Simulation summary

In experiments on LiCl (Fm-3m), the highest zone-centre phonon is 201 cm⁻¹ (film, far-infrared transmission). We ran vdW-DF-cx on rock-salt LiCl (Fm-3m) (remark: without LO-TO splitting) and found that its highest optical phonon frequency at Γ is 216 cm-1.

When blue vitriol (CuSO$_{4}$·5H$_{2}$O) is calculated with optB88-vdW, the calculated E$_{g}$^dir is 0.95 eV.

As measured, Na2O4W (Fd-3m) has a formation enthalpy of -1547 kJ/mol. We ran RPBE on Na$_{2}$O$_{4}$W (#227) and found that its ΔE$_{f}$ is -2.08 eV per atom.

As measured, Ga3Rh (Cmc21) has a volume of 15.56 Å³/atom (diffraction). When Ga$_{3}$Rh (#136) is calculated with PBE+D3, the atomic volume is 17.2 Å^3/atom.

We ran revPBE on szomolnokite (FeSO$_{4}$·H$_{2}$O) and found that its elastic stiffness constant C$_{33}$ is 55.9 GPa, its elastic stiffness constant C$_{44}$ is 19.9 GPa and its elastic stiffness constant C$_{66}$ is 28.6 GPa.

When TeTl2 (C2/c) is measured, the formation enthalpy is -92 kJ/mol (298 K). When TeTl$_{2}$ (#15) is calculated with r2SCAN0, the ΔE$_{f}$ is -0.41 eV per atom.

We ran optB86b-vdW on Na2IrO3 (C2/m) and found that its ΔE$_{f}$ is -1.34 eV per atom.

When Pt2B (P63/mmc) is calculated with BEEF-vdW, the atomic volume is 13.2 Å^3/atom.

We ran revPBE+D3 on zircon-type GdO$_{4}$V (remark: in its own antiferromagnetic order) and found that its magnetic moment is 0.00 μ_B/atom.

Measurements on Li2Te (Fm-3m) find a formation enthalpy of -85 kcal/mol, or -1.23 eV/atom (298 K). We ran DFT-PBE on antifluorite Li2Te (Fm-3m) and found that its ΔE$_{f}$ is -1.04 eV per atom.

As measured, F2Zn (P42/mnm) has a refractive index of 1.497 (rutile, single crystal). We ran r2SCAN with independent particles and HSE06's gap, at long wavelengths on tetragonal F$_{2}$Zn (structure from r2SCAN relaxation) and found that its refractive index is 1.50 and its optical anisotropy Δn is 0.0240.

As measured, CaO4W (I41/a) has a refractive index of 1.9263 (tetragonal, at 589 nm, 302 K) and a size of the birefringence of 0.016 (scheelite, at 589 nm, natural). When scheelite-type CaO$_{4}$W is calculated with DFT-PBEsol (remark: of the electrons alone, at long wavelengths), the refractive index is 1.98 and the optical anisotropy Δn is 0.0203.